DFT results

compound & symmetry & system & expt. & method & remark & result \\
\hline
Sb2STe2 & R3m & neutral S-on-Sb antisite (3-fold site), 35-atom cell, from the pure elements & - & PBE+D3(BJ) & - & ΔE$_f$ 1.61 eV \\
AlH3 & Pnnm & - & volume 9.52 Å³/atom (293 K, diffraction) & revPBE+D3(BJ) & - & cell volume per atom 8.9 Å³/atom \\
LaGa$_2$ & - & (11$\bar{2}$0)-oriented film, about 8 Å thick, with silicon in place of the outermost gallium & - & PBEsol & - & electron work function 3.90 eV \\
Al$_2$PAs(100) slab & P$\bar{4}$m2 & 17.9 Å thick & - & PBE+D3 & - & E$_{vac}$ − E$_{VBM}$ 5.44 eV \\
Hf2ZrC3 & Immm & (001) surface, 9.8 Å film & - & LDA & - & average distance from each atom to its closest neighbor 2.204 Å; z$_{max}$ − z$_{min}$ of the slab's atomic positions 7.992 Å; minimum nearest-neighbour distance 2.149 Å \\
TiPt$_2$Se$_6$ & P$\bar{3}$m1 & neutral titanium-site vacancy ($\mathrm{V_{Ti}}$), relative to the pure elements, supercell of 36 atoms & - & PET-OMat-S (machine-learned potential) & doubtful: it includes the strain energy of another functional's geometry & ΔE$_f$ 4.63 eV \\
Al$_3$In$_2$Ga$_3$N$_8$ & P$\bar{4}$ & - & - & SCAN & doubtful: it includes the strain energy of another functional's geometry & E$_{mix}$ (ref. In$_5$Ga$_3$N$_8$ and Al$_5$Ga$_3$N$_8$, both P$\bar{4}$) 41.39 meV atom⁻¹ \\
Sn$_3$GeO$_8$ & Pmmm & neutral fluorine interstitial defect ($\mathrm{F_{i}}$), cell size N$_{atoms}$ = 24 & - & PBEsol & - & calculated widest DOS gap near the Fermi level E$_F$ 0.925 eV; calculated ε(lowest unoccupied) − ε(highest occupied) 0.925 eV \\
CuZnO$_2$ & P3m1 & - & - & PBE+SOC & doubtful & average DOS within approximately ±0.4 eV of the Fermi level 0.704 states/eV per atom \\
LaIr$_3$B$_2$ & P6/mmm & neutral lanthanum-site vacancy ($\mathrm{V_{La}}$), relative to the pure elements, supercell of 36 atoms & - & PBEsol & - & ΔE$_f$ 3.37 eV \\
awaruite (FeNi$_3$) & - & - & a = 3.552 Å (ordered Cu3Au type) & PBEsol & - & cell parameter a 3.487 Å; density ρ 9.084 g cm⁻³; average distance from each atom to its closest neighbor 2.466 Å; average nearest-neighbor distance around Ni (CN = 12) 2.466 Å \\
WMoSe$_4$ & P$\bar{1}$ & antimony-for-molybdenum substitution ($\mathrm{Sb_{Mo}}$), sublattice concentration 1/4 & - & HSE06 & - & largest local spin magnetic moment μ$_{spin}$ 0.473 μB \\
In$_2$GaNAs$_2$ & Imm2 & - & - & PBE+D4 & - & average DOS within approximately ±0.2 eV of the Fermi level 0.106 states/eV per atom \\
Ta3Ga2 & P4/mbm & (100) surface, 3.4 Å film & - & PBEsol & - & average distance from each atom to its closest neighbor 2.695 Å; z$_{max}$ − z$_{min}$ of the slab's atomic positions 2.534 Å; minimum nearest-neighbour distance 2.686 Å \\
TaW$_2$ & Fmmm & - & - & PBE & doubtful: it includes the strain energy of another functional's geometry & heat of formation -0.06 eV per atom \\
TiSi (titanium monosilicide) & Cmmm & (010)-oriented surface, 8.4 Å thick & - & PW91 & doubtful: it includes the strain energy of another functional's geometry & E$_{surf}$ 1.13 J/m² \\
Be$_2$YN$_2$Br & P$\bar{6}$m2 & selenium-for-bromine substitution ($\mathrm{Se_{Br}}$), sublattice concentration 1/4 & - & r2SCAN & - & ΔE$_{sub}$ 1.01 eV \\
Zn$_2$NCl & P3m1 & - & - & PET-OMAD-S+D3(BJ) (machine-learned potential) & - & C$_{44}$ 3.97 GPa; isotropic Poisson ratio (VRH) 0.380 \\
Zn$_2$SeTe(11$\bar{2}$0) slab & P3m1 & 4.2 Å thick & - & PBE & - & average distance from each atom to its closest neighbor 2.454 Å; z$_{max}$ − z$_{min}$ of the slab's atomic positions 2.775 Å; minimum nearest-neighbour distance 2.403 Å \\
Na$_3$AsS$_4$ (sodium tetrathioarsenate) & I$\bar{4}$3m & (001)-oriented surface, 14.0 Å thick & - & LDA & - & calculated band gap 1.49 eV \\
L12 Pd3Pt & Pm-3m & - & - & EAM (force field) & - & enthalpy of mixing ΔH$_{mix}$ with respect to pure Fm$\bar{3}$m platinum and Fm$\bar{3}$m palladium 21.34 meV atom⁻¹ \\
Al$_4$Sb$_3$N & P$\bar{4}$3m & - & - & rev-vdW-DF2 & - & cell volume per atom 23.7 Å³/atom \\
Cd$_4$HgS$_5$ & Cm & neutral sulfur-site vacancy ($\mathrm{V_{S}}$) (site 2 of 5), cell size N$_{atoms}$ = 30 & - & HSE06@PBE & - & calculated widest DOS gap near the Fermi level E$_F$ 2.199 eV; calculated ε(lowest unoccupied) − ε(highest occupied) 2.199 eV \\
ScTaO$_4$ (scandium orthotantalate) & Cmmm & neutral oxygen-site vacancy ($\mathrm{V_{O}}$) (next to 1 Sc and 2 Ta), -1.6% equibiaxial strain parallel to (001) ({001} of the underlying tetragonal lattice), 24-atom simulation cell, pure elements as reservoirs & - & PBE & doubtful: it includes the strain energy of another functional's geometry & ΔE$_f$ 6.27 eV \\
Hf$_3$Zr$_2$N$_5$ & C2/m & oxygen-for-nitrogen substitution ($\mathrm{O_{N}}$) (next to 6 Hf), sublattice concentration 1/15 & - & PBE & doubtful & ΔE$_{sub}$ -1.02 eV \\
Mn$_2$GaSi(100) slab & Pmn2$_1$ & 5.8 Å thick & - & LDA & - & electron work function 4.63 eV \\
In$_2$TeSe & R3m & - & - & HSE06 & - & calculated band gap 0.68 eV \\
MoTeSe & C2/m & nanosheet, 2L & - & GLLB-SC & doubtful & conduction-band effective mass 0.65 m_e \\
fcc copper & - & iron at a substitutional site ($\mathrm{Fe_{Cu}}$), sublattice concentration 1/27 & - & PBEsol & - & average DOS within approximately ±0.4 eV of the Fermi level 0.477 states/eV per atom \\
Ge$_3$C(10$\bar{1}$0) slab & P6$_3$mc & 6.2 Å thick & - & LDA & - & average DOS within approximately ±0.2 eV of the Fermi level 0.469 states/eV per atom \\
KRbSn$_2$O$_3$ & R$\bar{3}$m & - & - & r2SCAN & - & m$_h$* (harmonic average over directions) 0.236 m_e \\
alpha-cristobalite-like CO2 & P41212 & (100) surface, 8.1 Å film & - & HSE06@PBE & - & calculated minimum direct band gap 6.917 eV \\